Computed values

Within scalar-relativistic r2SCAN, a single gas-phase pair of neutral H and Rh atoms (most stable electronic state found within the spin-unrestricted approach) is found to have a N↑ − N↓ at 1.2 Å separation of 2 and a N↑ − N↓ at 1.3 Å separation of 2.
An O atom (bonded to 3 In and 1 Ga at 1.89 to 2.28 Å) in melt-quenched amorphous InGaZnO$_{4}$ (quench rate 3 K/ps) (melt-quench model no. 2, without defects) was studied in LAK on r2SCAN geometries (remark: such values missed their lab check; a learned potential made the glass), where its C_Q(¹⁷O) equals -2.43 MHz.
A Zn atom (bonded to 4 O; 2.41 Å from the defect) at an O vacancy holding two H (charge +2; as one H on metal and a hydroxyl; the missing O was bonded to 3 In; nearest metals In at 2.1 Å, In at 2.2 Å, In at 2.9 Å, Zn at 3.5 Å and In at 3.6 Å) in amorphous InZnO_x (In/Zn = 1/5) was studied in LAK on r2SCAN geometries (remark: such values missed their lab check; a learned potential made the glass), where its ⁶⁷Zn quadrupolar coupling constant C_Q equals -16.3 MHz.
When Ru (hcp, P63/mmc) is measured, the work function is 4.8 eV (polycrystal). the ruthenium(30$\bar{3}$2) surface (space group No. 194) (unreconstructed stepped surface, (10$\bar{1}$1) terraces with closely spaced top two planes, PBEsol minimum-energy edge termination with 8-fold coordinated Ru as its least coordinated atom) was studied in DFT-PBEsol (remark: not checked against measurements), where its WF equals 5.00 eV.
Substitutional Hg in germanium (net spin moment: 1 μB for charge -1, 0 μB for charge -2) was studied in HISS (remark: from an extrapolated curve; such barriers missed their lab check, and real ones can be far lower), where its classical barrier for hole capture at charge state -2 (configuration-coordinate diagram) equals 0.64 eV.
The etch step *NH + HCl(g) → Cl (on 1 Zr) + *NH-H (HCl splitting its H-Cl bond; once the site has reacted with 1 HCl) on clean ZrN(100) (surface area of 1.36 nm² per cell) was studied in r2SCAN+rVV10, where its r(N-H) at the TS, bond formed equals 1.66 Å, its interatomic Cl-H distance in the activated complex (bond cleaved by the reaction) equals 1.40 Å and its lower bound on ν‡, the imaginary frequency at the saddle point equals 243 1/cm.
thermal ALD of TiAl on Al-terminated γ-TiAl(110) from Ti(C6H6)2, then Al(CH3)3, then H2 (doses: 10 Pa for 2 s then 100 Pa for 10 s then 100 Pa for 10 s, with 5 s purges) was studied in a mean-field microkinetic model on rev-vdW-DF2 (worse than guessing on published processes) (remark: this model missed its lab check; the model has no sink for the precursor's carbon, so any that stays limits growth; saturation is unsure, as dense layers rebuild the surface; no growth of TiAl, with solid TiC favoured; that may be false, as this functional puts deposition too far uphill; not yet steady), where its net areal density of Al atoms added per cycle at 100 °C equals -0.014 atoms/nm², its net areal density of Ti atoms added per cycle at 100 °C equals 0.00 atoms/nm², its net areal density of Al atoms added per cycle at 300 °C equals 0.030 atoms/nm² and its net areal density of Ti atoms added per cycle at 300 °C equals 0.00 atoms/nm².
Within r2SCAN+rVV10, free-standing TiO$_{2}$ in the rutile structure (P42/mnm, (001) slab, thickness = 10 cation layers) (ε$_{∥}$ = +2% (biaxial), no surface passivation) (remark: not checked against measurements) is found to have a cation Bader charge averaged over cation layer 7 (layer 1 at the face with the higher vacuum level) of 2.33 e, a cation Bader charge averaged over cation layer 8 (layer 1 at the face with the higher vacuum level) of 2.31 e, a cation Bader charge averaged over cation layer 9 (layer 1 at the face with the higher vacuum level) of 2.32 e and a cation Bader charge averaged over cation layer 10 (layer 1 at the face with the higher vacuum level) of 2.22 e.
Within DFT-r2SCAN, a complex of a Sn atom occupying a Si lattice site and interstitial O in quartz (silica) (space group No. 154) (charge state -2, C1 symmetry) is found to have a shortest O–Si bond length at the defect of 1.792 Å and a total magnetic moment (spin contribution) of 0 Bohr magnetons.
SiH2(NHtBu)2 adsorbed on hydroxylated monoclinic HfO2(-111), with 2.3 terminal OH and 2.3 bridging OH per nm² (molecular adsorbate, areal density 0.76 nm⁻²) was studied in rev-vdW-DF2//r2SCAN+rVV10 (remark: not checked against measurements), where its E$_{slab}$+ads − E$_{slab}$ − E$_{ads}$,free equals -1.24 eV.
Within RPBE, off-center F on Co's site in CoSi (space group P213) (remark: not checked against measurements) is found to have a formation energy above that of the most favorable F site, at the Co-rich extreme where the formation energy of a native defect falls to zero of 1.06 eV, a formation energy above that of the most favorable F site, at the Si-rich extreme where the formation energy of a native defect falls to zero of 0.00 eV and a formation energy above that of the most favorable F site, for chemical potentials at the middle of their allowed range of 0.00 eV.
The band of the umbrella of SiH3 bonded to Si (mixed with the umbrella of SiH3 bonded to Ge; one mode per cell) at the reacting site after the step Si2H6(g) → SiH3* + SiH3* (at the two atoms of one dimer (bare Si and bare Ge)) on otherwise H-covered Si(001)-2×1 (2.4 nm² cell) was studied in DFT-PBEsol (remark: not checked against measurements; the product may have lower forms; rough, from few k-points), where its I$_{IR}$ per cell (in-plane, x + y) equals 33 km/mol.
As measured, NbNiTe5 (Cmcm) has a = 3.656, b = 13.075, c = 15.111 Å (X-ray diffraction, on the paper's own axes). NbNiTe$_{5}$ (space group No. 63) (cell setting with a < b < c) was studied in DFT-r2SCAN (remark: without dispersion, so weakly bound layers or chains may lie too far apart), where its unit-cell parameter a equals 3.712 Å, its unit-cell parameter b equals 13.873 Å and its length of lattice vector c equals 15.141 Å.
Interstitial Cr in CuAu-I ordered InGaAs2 (space group P-4m2) (an ordered alloy, in the lowest form on its migration path) was studied in DFT-HSE06 (remark: a rival form or path lies close; not checked against measurements), where its defect relaxation volume in charge state +1 at E$_{F}$ = E$_{VBM}$ equals 14.8 Å³ and its Ω$_{rel}$ for q = +1 with E$_{F}$ at the conduction-band minimum equals 31.5 Å³.
SiMeCl3 adsorbed on bare NiAl(110) (molecular adsorbate, areal density 1.08 nm⁻²) was studied in vdW-DF2 (remark: the same calculation in r2SCAN+rVV10 missed its lab check; at best metastable, as a reacted form is lower in r2SCAN+rVV10), where its E$_{slab}$+ads − E$_{slab}$ − E$_{ads}$,free equals -0.36 eV.
Within rev-vdW-DF2, O$_{2}$ adsorbed on the Si-terminated Mo$_{5}$Si$_{3}$(110) surface (remark: this method missed its lab check; some starts fell apart, so it may be short-lived) is found to have a chemisorption or physisorption energy (negative if bound) of -2.79 eV and a ΔE$_{f}$ [H$_{2}$O(g)/H$_{2}$(g) reference] of 2.06 eV.
A Re atom occupying a Si lattice site in beta-silicon nitride (space group No. 176) (spin-polarized, total moment 0 μB at charge state -1 and 1 μB at charge state -2, not the lowest-energy structure but a metastable one at charge state -2) was studied in DFT-HSE06 (remark: one charge is never the lowest (negative U); the carrier changes its orbital on the way; from an extrapolated curve; such barriers missed their lab check, and real ones can be far lower), where its ΔE$_{b}$ for electron capture, q = -1 (classical, from potential energy curves along the configuration coordinate) equals 0.00 eV.
A Zn atom (bonded to 5 O; 3.04 Å from the defect) at interstitial H (charge +1; as a hydroxyl; nearest metals Zn at 2.5 Å, In at 2.7 Å, In at 2.7 Å, In at 2.7 Å and Zn at 2.9 Å) in amorphous multicomponent oxide with In, Ga and Zn cations in a mole ratio of 2:1:3 was studied in DFT-r2SCAN (remark: not checked against measurements; a learned potential made the glass; includes a lasting rearrangement of the glass; without the cell's charged background, about 0.2 eV higher per unit of positive charge; with the core hole its sign may differ), where its initial-state ΔBE(Zn 1s) vs. the Zn mean in the defect-free film equals -0.01 eV and its change in the atom's initial-state Zn 1s binding energy on introducing the defect equals 0.05 eV.
scission of chemisorbed Ti(CH$_{3}$NCH$_{2}$) into adsorbed Ti and adsorbed CH$_{3}$NCH$_{2}$ on Al-terminated Al$_{3}$Ti(110) was studied in r2SCAN+rVV10//rev-vdW-DF2 (remark: this method puts whole depositions too far uphill), where its reaction energy for separately adsorbed reactants and products equals 1.27 eV.
Within DFT-r2SCAN, a complex of a C atom occupying an Al lattice site and interstitial O in α-alumina (charge state -1) (remark: such values missed their lab check, which had only other elements) is found to have an initial-state Al 2p core-level binding energy shift relative to the pristine crystal for an atom 2.8 Å from the defect center of -0.36 eV, an initial-state Al 2p core-level binding-energy shift relative to the perfect crystal (single atom 2.9 Å from the defect center, lower value of the 2 inequivalent sites at that distance) of -0.15 eV, an initial-state Al 2p core-level shift (CLS, binding-energy scale) from pristine bulk for one atom in the shell 2.9 Å from the defect center, higher in value of the shell's 2 site classes of -0.04 eV, an initial-state Al 2p core-level binding energy shift relative to the pristine crystal for an atom 3.0 Å from the defect center of -0.50 eV, an initial-state Al 2p core-level binding energy shift relative to the pristine crystal for an atom 3.1 Å from the defect center of -0.93 eV and an initial-state Al 2p core-level binding-energy shift relative to the perfect crystal (single atom 3.2 Å from the defect center, lower value of the 2 inequivalent sites at that distance) of -0.74 eV.
An O atom (bonded to 1 Ga and 3 Zn; 2.99 Å from the defect) at an O vacancy holding one H (charge +1; as H on metal; the missing O was bonded to 1 In, 1 Ga and 2 Zn; nearest metals Zn at 2.0 Å, Zn at 2.0 Å, In at 2.2 Å, Ga at 2.5 Å and Zn at 3.4 Å) in amorphous In-Ga-Zn oxide (In:Ga:Zn = 1:1:2) was studied in LAK on r2SCAN geometries (remark: such values missed their lab check; a learned potential made the glass), where its C_Q(¹⁷O) equals 3.15 MHz.
Within DFT-r2SCAN, an O vacancy holding one H in amorphous In-Ga oxide (In:Ga = 3:1) (charge +1, with H bonded to In at 1.97 Å, In at 2.12 Å, In at 2.38 Å, and 2.60 Å from the nearest O) (remark: a learned potential made the glass; this method's wavenumbers just missed their lab check) is found to have a highest harmonic vibrational frequency of H of 1119 1/cm and a Bader charge of H of -0.51 e.
anatase TiO$_{2}$:Ge (6 Ge_Ti per 8 f.u.) (SG C2/m, 1 SQS cell, unstressed, ideal-anatase axes a ≤ b) was studied in r2SCAN+rVV10 (remark: not checked against measurements), where its unit cell parameter a equals 3.712 Å, its unit cell parameter b equals 3.720 Å, its length of lattice vector c equals 9.213 Å, its V/f.u. equals 31.80 Å³ and its max(abs(α − 90°), abs(β − 90°), abs(γ − 90°)) equals 0.1 deg.
Within transition-state theory on r2SCAN+rVV10, the reaction O-H* + MoO2Br2 → O-MoO2Br* + HBr on a-Ta$_{2}$O$_{5}$ slab with 4.7 surface OH per nm² (supercell area 1.27 nm², p$_{gas}$ = 10 Pa) (remark: this method missed its lab check on sticking probabilities; a lower path may exist; includes a surface proton's move; one patch of a glass that a learned potential made; the slab has a lower form; with estimated vibrations) is found to have an Arrhenius parameter E$_{a}$ for the rate constant from the adsorbed state at 250 °C of 0.60 eV, a log10 of the first-order pre-exponential factor for reaction of the adsorbed species in s⁻¹ at 250 °C of 13.5 and a log10 of the forward rate constant from the adsorbed state (s⁻¹) at 250 °C of 7.7.